Calculated properties

Calculations on Zn4S3Se (No. 6) with DFT-r2SCAN yield a hole effective mass (harmonic mean over directions) of 0.451 m₀.

With DFT-PBE, we obtain for B20 RuSi (-2.25% equibiaxial strain in (001), other strain components zero) a theoretical minimum direct band gap of 0.291 eV. In the lab, unstrained RuSi (P213) shows a band gap of 0.26 eV (electrical transport).